Simulation summary

compound; symmetry; case; functional; remark; result; measured
alpha-MgH₂; -; -; PBEsol; -; computed Eg (direct) 4.408 eV; -
SrBaMn₂O₅; Pmmm, #47; -; MACE-MPA-0 (machine-learned potential); -; V/N 14.0 Å³ per atom; -
Bi3SbTe6; -; sheet, -3% biaxial strain in its plane; PBE+D3(BJ); -; effective mass of electrons 0.11 m_e; -
TaP; P-6m2, #187; -; PBE; -; electronic density of states near the Fermi level (within about 0.2 eV) 0.157 states/eV per atom; -
ZrHfS₂Se₂; -; atomically thin sheet, fixed ZrPtS₂Se₂ cell; PBE; -; E_vac − E_CBM 5.26 eV; -
YSc; P-6m2, #187; -2.4% (0001) biaxial strain; PET-MAD-S 1.6 (machine-learned potential); -; V/N 28.3 Å³ per atom; -
NiCu₅Al₂; R-3m, #166; -2% (11-20) biaxial strain; LDA; -; computed bandgap energy 0.00 eV; -
Li₂TaNbO₆; R-3, #148; pressure: 8 GPa; HSE06@PBE; doubtful: the k-points may have missed a band edge, or a crossing of bands; computed bandgap energy 4.95 eV; -
Sr₂PdO₃; Immm, #71; +1.5% biaxial strain parallel to (100), zero out-of-plane strain; MACE-MPA-0 (machine-learned potential); -; lowest ω_opt(Γ) (< 0 if imaginary) -59.90 cm^-1; -
SnSi₄C₅; P3m1, #156; uniaxial [11-20] strain of +4.5%; rSCAN; -; computed Eg (direct) 2.850 eV; -
Ge₃Si₃N₈; R3, #146; uniaxial [0001] strain of +1.5%; RPBE; doubtful; hole effective mass (harmonic mean over directions) 1.365 m_e; -
TiMoP; Pmn2₁, #31; +1.2% (001) biaxial strain; LDA; -; electronic density of states near the Fermi level (within about 0.4 eV) 0.588 states/eV per atom; -
AuAg₂In; P3m1, #156; -; PBE; -; lowest ω_opt(Γ) (< 0 if imaginary) 43.29 cm^-1; -
TiP₂S₆; Fdd2, #43; -; PET-MAD-S 1.6 (machine-learned potential); -; V/N 26.1 Å³ per atom; volume = 24.13 Å³/atom (diffraction)
Sr₂ZrHfO₆; Cm, #8; -; PBEsol; -; computed bandgap energy 3.56 eV; -
Co₂Al₅; P6₃/mmc, #194; +1.6% (0001) biaxial strain; PET-MAD-S 1.6 (machine-learned potential); -; "total energy per atom referenced to zero strain 5.326 meV per atom; ⟨σ∥⟩ (tension positive) 3.863 GPa"; -